{"compound": "double perovskite Ba2LuNbO6", "method": "PBE", "wavenumber of the lowest-lying optical phonon at the Brillouin zone centre (negative if imaginary) [cm^-1]": -65.83, "mean clamped-ion dielectric constant": 4.900, "static refractive index n(0) averaged over directions": 2.214, "birefringence (ne − no)": 0.000}
{"compound": "HFeO2", "space_group": "Cmcm", "system": "started as Cmcm", "experiment": "formation enthalpy = -552 kJ/mol (lepidocrocite (γ))", "method": "PBE", "formation energy per atom [eV/atom]": -1.14}
{"compound": "ordered In0.5Ga0.5As0.5Sb0.5", "space_group": "Pmm2", "system": "(010) in-plane biaxial strain of +0.75%", "method": "r2SCAN", "maximum first-shell bond length around indium [Å]": 2.799, "strain perpendicular to the (010) plane [%]": -0.427}
{"compound": "chalcopyrite silver aluminum telluride", "system": "+1.6% equibiaxial strain in (001), other strain components zero", "method": "rev-vdW-DF2", "directionally averaged hole effective mass (harmonic mean) [m₀]": 0.231, "strain energy [meV per atom]": 4.594, "average in-plane stress (tensile positive) [GPa]": 1.414}
{"compound": "PrFeS3", "space_group": "Pm-3m", "method": "PBEsol", "atomic volume [Å³/atom]": 18.0}
{"compound": "lithium niobite", "space_group": "P63/mmc", "system": "(0001) in-plane biaxial strain of +1%", "experiment": "unstrained LiNbO2 (P63/mmc): volume = 9.66 Å³/atom (diffraction)", "method": "MACE-MPA-0 (machine-learned potential)", "atomic volume [Å³/atom]": 10.3}
{"compound": "Ag1 S1", "space_group": "C2/c", "system": "(001) in-plane biaxial strain of -2.4%", "method": "PBEsol", "maximum first-shell bond length around sulfur [Å]": 2.507, "strain perpendicular to the (001) plane [%]": 2.903}
{"compound": "B5N3Sb2", "space_group": "R3m", "method": "PET-MAD-S 1.6 (machine-learned potential)", "formation energy per atom [eV/atom]": 0.32}
{"compound": "cubic perovskite potassium magnesium hydride", "system": "(001) in-plane biaxial strain of +1.5%", "method": "PBE+D3", "wavenumber of the lowest-lying optical phonon at the Brillouin zone centre (negative if imaginary) [cm^-1]": 178.1}
{"compound": "Cd2STe", "space_group": "P3m1", "method": "Stillinger-Weber (force field)", "atomic volume [Å³/atom]": 29.1}
{"compound": "Mn2AuAl", "space_group": "P4/mmm", "method": "PBEsol", "crystal density [g/cm³]": 9.467, "avg. NN distance rNN [Å]": 2.684, "cell parameter a [Å]": 3.261, "lattice parameter c [Å]": 5.505, "average distance from the Al site to its 14 nearest neighbors [Å]": 2.858}
{"compound": "Co4Pd3Ni", "space_group": "Amm2", "system": "-3% biaxial strain in the (001) plane", "method": "LAK", "net magnetization [Bohr magnetons per atom]": 1.18}
{"compound": "tungsten diselenide", "space_group": "R3m", "system": "using the WS2 cell parameters", "experiment": "unstrained WSe2 (2H, P63/mmc): smallest direct gap = 1.73 eV", "method": "HSE06@PBE", "theoretical smallest direct gap [eV]": 2.127}
{"compound": "Ag1 Al2 Cu1", "space_group": "P-6m2", "system": "(10-10) in-plane biaxial strain of +1%", "method": "r²SCAN+rVV10", "near-Fermi-level density of states (DOS, window half-width ≈ 0.2 eV) [states/eV per atom]": 0.220, "strain energy [meV per atom]": 2.098, "average in-plane stress (tensile positive) [GPa]": 2.193}
{"compound": "Li2ScTaS4", "space_group": "P2/m", "method": "PBE", "theoretical band-gap energy [eV]": 0.00}
{"compound": "MgPbSSe", "space_group": "R3m", "system": "-1.6% biaxial strain in the (11-20) plane", "method": "PET-OMAD-S (machine-learned potential)", "atomic volume [Å³/atom]": 22.4}
{"compound": "dicalcium plumbide", "space_group": "Fm-3m", "experiment": "Ca2Pb (PbCl2 type, Pnma): band gap = 0.46 eV", "method": "r²SCAN+D3(BJ)", "theoretical smallest direct gap [eV]": 1.020}
{"compound": "Cu2 Ni1 Ru1", "space_group": "Cm", "method": "PET-OMat-S (machine-learned potential)", "bulk modulus B [GPa]": 184}
{"compound": "Al6 Ir2 Pt1", "space_group": "Pmmm", "system": "(001) in-plane biaxial strain of -0.5%", "method": "PBEsol", "near-Fermi-level density of states (DOS, window half-width ≈ 0.2 eV) [states/eV per atom]": 0.389, "strain energy [meV per atom]": 0.956, "average in-plane stress (tensile positive) [GPa]": -1.905}
{"compound": "wurtzite cadmium sulfide", "space_group": "P63mc", "system": "applied [11-20]–[0001] shear of +4.5%", "method": "r2SCAN", "wavenumber of the lowest-lying optical phonon at the Brillouin zone centre (negative if imaginary) [cm^-1]": 42.31}
{"compound": "ZrSi", "space_group": "Cmmm", "method": "WC", "wavenumber of the lowest-lying optical phonon at the Brillouin zone centre (negative if imaginary) [cm^-1]": 109.2}
{"compound": "Al1 Fe1 Pt1 Rh1", "space_group": "Pmmm", "method": "MACE-MPA-0 (machine-learned potential)", "atomic volume [Å³/atom]": 14.0}
{"compound": "tetragonal cesium superoxide", "system": "(001) in-plane biaxial strain of -1.2%", "experiment": "unstrained CsO2 (I4/mmm): highest zone-centre phonon = 1137 cm⁻¹ (300 K, Raman)", "method": "LDA", "remark": "without LO-TO splitting", "highest optical phonon frequency at Γ [cm^-1]": 1203}
{"compound": "Ni1 Si4 Zr1", "space_group": "R-3m", "method": "PBEsol", "atomic volume [Å³/atom]": 15.4}
{"compound": "bcc silver", "method": "LDA", "near-Fermi-level density of states (DOS, window half-width ≈ 0.2 eV) [states/eV per atom]": 0.271, "average Fermi velocity [10⁵ m/s]": 13.95}
{"compound": "CuAl2O4", "space_group": "Fd-3m", "method": "r2SCAN", "near-Fermi-level density of states (DOS, window half-width ≈ 0.4 eV) [states/eV per atom]": 0.424, "spin polarisation in the vicinity of the Fermi level [%]": -96.63, "largest atomic spin magnetic moment [Bohr magnetons]": 0.666}
{"compound": "GaPSe4", "space_group": "I-4", "system": "-3.6% biaxial strain in the (001) plane", "method": "PET-OMat-S (machine-learned potential)", "strain energy [meV per atom]": 2.916, "average in-plane stress (tensile positive) [GPa]": -0.469}
{"compound": "Cr1 Cs1 P2 Se7", "space_group": "C2", "system": "+1% axial strain in the [100] direction", "method": "SCAN", "net magnetization [Bohr magnetons per atom]": 0.27}
{"compound": "zinc-blende cadmium telluride", "space_group": "F-43m", "system": "+2.4% axial strain in the [110] direction", "experiment": "unstrained CdTe (zinc blende, F-43m): band gap = 1.5 eV", "method": "PBE0", "theoretical smallest direct gap [eV]": 1.876}
{"compound": "Mo1 Ta1", "space_group": "Cmmm", "system": "(100) in-plane biaxial strain of +1.5%", "method": "PET-OMat-S (machine-learned potential)", "strain energy [meV per atom]": 7.545, "average in-plane stress (tensile positive) [GPa]": 4.732}
{"compound": "Cu3TaAs2I2", "space_group": "Cmm2", "method": "PBEsol", "formation energy per atom [eV/atom]": -0.08}
{"compound": "wurtzite beryllium telluride", "method": "revPBE", "atomic volume [Å³/atom]": 23.0}